Computed values

At the LDA level, rock-salt ytterbium(II) selenide [Fm$\bar{3}$m] shows a V/N of 22.5 Å3/atom. Measurements on YbSe (Fm-3m) find a volume of 22.67 Å³/atom (diffraction).
According to r²SCANh, gadolinium copper oxide [I4/mmm] has a V/N of 12.7 Å3/atom. As measured, it has a volume of 12.85 Å³/atom (diffraction).